HSEsol gives sodium zinc antimonide in P6̄m2 a mean atomic volume of 27 Å3/atom. Measurements on NaZnSb (P4/nmm) find a volume of 24.61 Å³/atom (diffraction).
DFT-r2SCAN gives LuCo₄B₄ (lutetium cobalt boride) in P4₂/n (remark: the magnetic order is undecided) a maximum local moment m_max of 0.27 μB, a saturation magnetisation μ_0M_s of 0.00 T, a magnitude of the spin polarization at the Fermi level of 0.0 % and a magnetic energy difference ΔE = E_other − EFM (lowest-energy other order) of -1.2 meV per magnetic atom.
HSEsol predicts that LiTaN₂ (lithium tantalum nitride) in R3̄m has a mean atomic volume of 10 Å3/atom.
r2SCAN+rVV10 predicts that Dy₃SnC (dysprosium tin carbide) in Pm3̄m (remark: 4f moments left out) has a magnetic moment per atom of 0.0 Bohr magnetons per atom.
r2SCAN+rVV10 predicts that CsMn₂PSe in I4mm has a mean atomic volume of 25 Å3/atom.
r2SCAN+rVV10 predicts that alpha-SnS in Pnma (orbitals: S Sn) has a calculated minimum vertical gap of the isolated monolayer minus its band gap of 0.07 eV, a monolayer ionization potential of 4.95 eV, a work function difference ΔΦ between the two faces of a free-standing layer of 0.00 eV, a calculated bulk-to-monolayer band-gap widening of 0.89 eV and a net sheet magnetisation of a free-standing layer of 0 μB per nm².
DFT-r2SCAN gives Co₃V₃O₈ (cobalt vanadium oxide) in R3̄m a magnetic moment per atom of 0.1 Bohr magnetons per atom.
r2SCAN+rVV10 gives Ba2Mn2SbAs3 in Imm2 a calculated band gap Eg of 0.4 eV.
DFT-r2SCAN predicts that Cr₂FeCoAs₂ (chromium iron cobalt arsenide) in I4̄2d has a mass density of 7.03 g/cm3, a formation energy ΔEcp relative to the most competing phases of 254 meV atom⁻¹, a crystal binding energy relative to isolated atoms of 3.77 eV/atom and a total density of states (TDOS) at EF of 0.53 per eV per atom.
r2SCAN+U predicts that nickel(II) carbonate in P6₃22 has a magnetic moment per atom of 0.4 Bohr magnetons per atom.
DFT-PBEsol gives RbCuBr₃ (rubidium copper bromide) in Pm3̄m a mass density of 4.93 g/cm3 and a total density of states (TDOS) at EF of 0.32 per eV per atom.
DFT-r2SCAN predicts that manganese silicon nitride in P4₁2₁2 has a mean atomic volume of 11 Å3/atom. In experiments on MnSiN2 (Pna21), the volume is 10.83 Å³/atom (diffraction).
r2SCAN+rVV10 gives TlC₃F in P3̄m1 a mass density of 5.43 g/cm3, a formation energy ΔEcp relative to the most competing phases of 41 meV atom⁻¹, a crystal binding energy relative to isolated atoms of 5.99 eV/atom and a total density of states (TDOS) at EF of 0.00 per eV per atom.
DFT-PBE gives CaHfIr2 in Fm-3m an enthalpy of formation of -0.6 eV/atom.
DFT-r2SCAN gives alpha-C2SH (Ca₂SiO₃(OH)₂) a B0 of 79 GPa.
DFT-PBE predicts that zirconium(IV) nitride in C2/m has a mean atomic volume of 15 Å3/atom. Measurements on Zr3N4 (I-43d) find a volume of 10.94 Å³/atom (diffraction).